First-principles data

Within MACE-MPA-0 (machine-learned potential), Zr₄S₅Se₃ (No. 8) is found to have a Hill shear modulus of 18.54 GPa, a Young's modulus E in the Hill approximation of 45.78 GPa, a VRH Poisson's ratio of 0.235, a polycrystalline P-wave velocity of 3.599 km/s, a shear sound speed (polycrystalline) of 2.119 km/s and an elastic Debye temperature θD of 237.4 K.
Si2N2O (Cmc21) was studied in r2SCAN meta-GGA, where its theoretical electronic band gap equals 5.44 eV.
Mo₂SSe₃ (No. 187) was studied in PBE+D3(BJ), where its crystallographic density Dx equals 6.679 g/cm³, its average nearest-neighbour interatomic distance equals 2.486 Å, its a equals 3.244 Å and its c equals 25.15 Å.
Within DFT (PBE), antifluorite Li₂Se (No. 225) is found to have a theoretical electronic band gap of 2.98 eV.
Within r2SCAN+D4, SiC (No. 51) (pressure: 8 GPa) is found to have a cell volume per atom of 10.0 A^3/atom. Experimentally, SiC (R3m) at ambient pressure has a volume of 10.34 Å³/atom (diffraction).
ZnGeO₂ (No. 12) (pressure: 6 GPa) was studied in rev-vdW-DF2, where its theoretical Eg (direct) equals 1.620 eV.
Within PET-OMat-S+D3(BJ) (machine-learned potential), Sc6InAlN8 (Pmmm) (-0.75% uniaxial strain along [100]) is found to have a cell volume per atom of 11.0 A^3/atom.
Ru2CoSn (Fm-3m) was studied in rev-vdW-DF2, where its cell volume per atom equals 14.5 A^3/atom.
A 2D sheet of Re₃Te₂Se₂Br (biaxial in-plane strain ε = +0.5%) was studied in DFT (PBE), where its EA equals 5.00 eV.
Rb₅LiSe₃ (No. 189) (pressure: 2 GPa) was studied in DFT (PBE), where its a equals 8.835 Å, its c equals 4.747 Å, its crystallographic density Dx equals 3.473 g/cm³, its average nearest-neighbour interatomic distance equals 2.970 Å and its Rb-site bond distance averaged over the first neighbor shell equals 3.402 Å.
Within DFT (PBEsol), a 2D sheet of In₈Te₄Se₃S (biaxial in-plane strain ε = +0.75%) (remark: doubtful) is found to have an ionization potential (IP) of 5.36 eV.
Within PET-OMat-S (machine-learned potential), Mg2ZnO3 (P3m1) (-1.6% biaxial strain in the (0001) plane) is found to have a cell volume per atom of 12.1 A^3/atom.
Within DFT (PBE), rock-salt LiF is found to have a theoretical Eg (direct) of 8.882 eV. When it is measured, the band gap is 13.6 eV (NaCl structure).
Within PET-OMAD-S (machine-learned potential), wurtzite AlN is found to have a Hill shear modulus of 117.0 GPa, a Young's modulus E in the Hill approximation of 292.1 GPa, a C11 of 370.1 GPa, a C12 of 130.8 GPa, a C13 of 93.81 GPa and a C33 of 362.1 GPa. Measurements on it find a shear modulus of 130 GPa (polycrystal, ultrasonic), a Young's modulus of 320 GPa (ceramic, hot isostatically pressed), a C11 of 410 GPa, a C12 of 149 GPa (wurtzite, 298 K), a C13 of 99 GPa (wurtzite, 298 K) and a C33 of 389 GPa (wurtzite, 298 K).
Within DFT-LDA, Al₈P₃As₅ (No. 38) is found to have a cell volume per atom of 21.4 A^3/atom.
SnNCl (No. 156) (uniaxially strained by -1% along [11̄00]) was studied in PBE+D3(BJ), where its a equals 3.391 Å, its c equals 5.529 Å, its crystallographic density Dx equals 5.032 g/cm³, its average nearest-neighbour interatomic distance equals 2.281 Å, its d_min(Cl–first shell) equals 2.686 Å and its distance from Cl to its farthest first-shell neighbor equals 2.808 Å.